First-principles data

Q: What does r²SCAN give for the Ba3Al2N4 (111) surface in Pnna?
A: The γ_surf is 0.80 J/m^2.

Task: estimate the r²SCAN result for the Ta5Ru6Rh (011) surface in Immm.
Answer: electron work function 4.20 eV

Task: estimate the r²SCANh result for Ca2RuGe2 in C2/m.
Answer: net magnetization 0.00 μB per atom

Q: What does r²SCAN give for LaGe in Cmcm?
A: The D_calc is 6.52 g cm⁻³, the energy relative to competing phases is -12 meV per atom, the cohesive energy (E_coh) is 4.85 eV atom⁻¹ and the Fermi-level density of states is 0.63 per eV per atom.

Q: What does r²SCAN give for the KSn3As3 (001) surface in Pnma?
A: The γ_surf is 0.24 J/m^2.

Q: What does HSE give for CoGa2S4 in I-4?
A: The computed Eg is 3.05 eV.

Q: What does HSE give for wurtz-stannite Li2CdSnS4?
A: The computed Eg is 3.09 eV.
Measurements on it find a band gap of 3.26 eV (orthorhombic).

Q: What does r²SCAN give for Fe6CoGe in R-3m?
A: The largest local moment is 2.86 μB, the saturation magnetization is 2.12 T, the abs((N_↑ − N_↓)/(N_↑ + N_↓)) at EF is 21 % and the energy change from FM to the most stable non-FM ordering is 161 meV per magnetic atom.

Q: What does r²SCAN+rVV10 give for Cd24Be7SnSe32 in P-43m?
A: The formation energy per atom is -0.72 eV atom⁻¹.

Task: estimate the r²SCAN+rVV10 result for the Pb3SnO5 (101) surface in P21.
Answer: γ_surf 0.46 J/m^2

Task: estimate the r²SCAN result for WAl in Fd-3m.
Answer: cell volume per atom 15.0 Å^3/atom

Q: What does r²SCAN give for Zr4C2O in C2/m?
A: The cell volume per atom is 14.5 Å^3/atom.

Task: estimate the r²SCAN result for V_Cu^0 in Ho2CuS in Cmcm (remark: 4f moments left out).
Answer: change in net spin moment caused by a single vacancy 0.00 μB

Task: estimate the r²SCAN+rVV10 result for the La4YTe7 (101) surface in C2/m.
Answer: γ_surf 0.56 J/m^2

Q: What does r²SCAN+rVV10 give for NaCuSe in P4/nmm?
A: The cell volume per atom is 18.3 Å^3/atom.
Measurements on it find a volume of 19.11 Å³/atom (diffraction).

Task: estimate the HSE result for reidite (ZrSiO4).
Answer: computed Eg 5.98 eV
Experimentally, ZrSiO4 (phase not stated) has a band gap of 6.5 eV.